Computed values

Calculations on stishovite (SiO$_2$) [P4$_2$/mnm] with v2-sregTM yield a calculated largest spacing between adjacent energy levels near the Fermi level of 6.064 eV and a calculated E$_{gap}$ (HOMO-LUMO) of 6.064 eV. As measured, it has an optical gap of 8.75 eV (single crystal, 290 K, optical absorption threshold).
With GGA-PBEsol, we obtain for Zn8N4H3F [C222] a hole effective mass (harmonic mean over directions) of 0.417 m0.
Calculations on a Co$_3$Ni$_2$(0001) slab [R-3m] (10.0 Å thick) with r²SCAN yield a magnetization M of 1.4 μ_B/atom.
With DFT-LDA, we obtain for a neutral Pt vacancy in SrPtO3 [Cmcm] (30-atom cell) (remark: doubtful: the moment doesn't fit the electron count, so bands are partly filled on this k-mesh) a net μ$_{spin}$ per cell of 1.827 μB and a maximum local spin moment of 0.292 μB.
Calculations on a nanosheet of SnBr$_2$ [P-3m1] (layer count 1) with HSEsol yield an E$_{vac}$ − E$_{VBM}$ of 7.1 eV.
Calculations on a neutral Zn vacancy (V_Zn) (next to 1 As and 3 Br) in Zn3AsBr2I [Pm] (28-atom cell, from the pure elements) with DFT-LDA (remark: doubtful: it includes the strain energy of another functional's geometry) yield a formation enthalpy of 2.5 eV.
With HSE, we obtain for a Ti$_7$Sn$_4$(10-11) slab [R-3m] (14.3 Å thick) a density of states within about 0.2 eV of the Fermi energy of 0.636 states/eV per atom.
Calculations on a Sc$_2$ZrN$_3$(001) slab [Immm] (9.5 Å thick) with MS-B86bl yield a work function φ of 1.9 eV.
Calculations on a perovskite YGaO$_3$(001) slab [Pnma] (10.5 Å thick) with HSE03+SOC yield a calculated energy gap of 4.1 eV.
With HSEsol+SOC, we obtain for an In$_2$BiO$_5$(110) slab [C2/c] (10.0 Å thick) (remark: doubtful: the cells may differ in a second way, such as a distortion that only some of them made, so their differences needn't come from the stated change) an electron affinity of 5.2 eV.
Calculations on an Al-on-vanadium substitution in palmierite-type Sr$_3$V$_2$O$_8$ (1 out of 8) with MS-B86bl yield a net μ$_{spin}$ per cell of 2 μB and a maximum local spin moment of 0.470 μB.
Calculations on CuBiS2 [Fdd2] with HSEsol yield a calculated lowest direct band-gap energy E$_{dir}$ of 1.370 eV. When CuBiS2 (Pnma) is measured, the band gap is 1.65 eV (approximate value).
Calculations on TiTe$_3$ [P2$_1$/m] with r²SCAN+D3(BJ) yield a unit cell dimension a of 5.863 Å, a b-axis length of 3.748 Å, a c of 9.977 Å, a density ρ of 6.597 g cm⁻³, an average distance from each atom to its closest neighbor of 2.804 Å and a mean Ti–neighbor distance (8 nearest neighbors) of 2.911 Å.
Calculations on Co$_3$CuAl [P2/m] with GGA-PBEsol yield a calculated energy gap of 0.0 eV.
With SevenNet-l3i5 (machine-learned potential), we obtain for Cl substituting for F (4-fold site) in Na2ScAgF6 [R3] (1 in 24) an energy of substitution of 2.3 eV.
With GGA-PBEsol, we obtain for neutral antisite Ga on the Au sublattice in TiAuZnGa [Pmmm] (periodic cell with 32 atoms) a density of states within about 0.4 eV of the Fermi energy of 0.555 states/eV per atom.
With DFT-LDA, we obtain for an As-on-N substitution in Hf$_2$InN [R-3m] (1 out of 7) a density of states within about 0.4 eV of the Fermi energy of 0.386 states/eV per atom.
Calculations on Cu2Ag2TiTe4 [C2] with HSE yield a mean Cu–neighbor distance (4 nearest neighbors) of 2.610 Å and a mean Ag–neighbor distance (4 nearest neighbors) of 2.790 Å.
With DD-r²SCANH, we obtain for rhombohedral BiFeO$_3$ a calculated largest spacing between adjacent energy levels near the Fermi level of 2.762 eV, a calculated E$_{gap}$ (HOMO-LUMO) of 2.762 eV and a maximum local spin moment of 4.053 μB. Measurements on BiFeO3 (R3c) find an ordered moment of 3.9 μB (for Fe, give or take 0.2, including the spin that spreads onto neighbouring oxygen, at 5 K, by inelastic neutron scattering, on a single crystal).
With r²SCAN+rVV10, we obtain for a Pb-on-Bi substitution in MnBiNbO$_5$ [P1] (1 out of 4) (remark: doubtful) a calculated largest spacing between adjacent energy levels near the Fermi level of 1.043 eV.
With r²SCAN+D3(BJ), we obtain for a sheet of TiVSnS6 [R3] (2 layers) (remark: doubtful: the cells may differ in a second way, such as a distortion that only some of them made, so their differences needn't come from the stated change) a work function φ of 5.9 eV.
Calculations on InAl3Sb2As2 [P1] with HSE yield a calculated energy gap of 1.1 eV.
With HSE, we obtain for RuCo$_2$Al$_3$ [P4/mmm] (remark: doubtful: it includes the strain energy of another functional's geometry) a formation enthalpy of -0.6 eV atom⁻¹.
Calculations on a Ga-on-Cd substitution in MgCd$_2$HgTe$_4$ [Amm2] (1 out of 8) with HSE yield a calculated largest spacing between adjacent energy levels near the Fermi level of 0.885 eV and a calculated E$_{gap}$ (HOMO-LUMO) of 0.000 eV.
With r²SCAN+rVV10, we obtain for an AgIn$_5$(110) slab [P4/mmm] (6.9 Å thick) (remark: doubtful) a density of states within about 0.2 eV of the Fermi energy of 0.293 states/eV per atom.
Calculations on a HgZn$_2$S$_2$Te(100) slab [Imm2] (8.0 Å thick) with HSE yield an average distance from each atom to its closest neighbor of 2.396 Å, a slab thickness between the outermost nuclei of 7.039 Å and a minimum distance between any two atoms of 2.282 Å.
With SevenNet-l3i5 (machine-learned potential), we obtain for a Nb-on-Zr substitution in YZrN$_2$ [R-3m] (1 out of 7) an energy of substitution of 1.6 eV.
Calculations on a S-on-O substitution (site 1 of 4) in CaGa$_4$O$_7$ [C2/c] (1 out of 14) with evGW@r²SCAN yield a calculated largest spacing between adjacent energy levels near the Fermi level of 4.437 eV and a calculated E$_{gap}$ (HOMO-LUMO) of 4.437 eV.
With MGGAC, we obtain for a (001) film of Na2TiO3 (about 8 Å thick, with K for the outermost Na) an electron affinity of 0.4 eV.
Calculations on a RhPSe(001) slab [P2$_1$3] (11.6 Å thick) with GGA-PBEsol yield an E$_{vac}$ − E$_{VBM}$ of 5.0 eV.
With GGA-PBEsol, we obtain for Ga$_4$AlIn$_5$P$_4$Sb$_6$ [Cm] an excess enthalpy over a mechanical mixture of R3m Ga$_2$Al$_3$P$_2$Sb$_3$ and R3m Ga$_2$In$_3$P$_2$Sb$_3$ of -0.603 meV/atom.
With HSE, we obtain for the (100) surface of Ca2Pd2Cu [Fdd2] (4.8 Å film) (remark: doubtful: it includes the strain energy of another functional's geometry) an E$_{surf}$ of 1.0 J m⁻².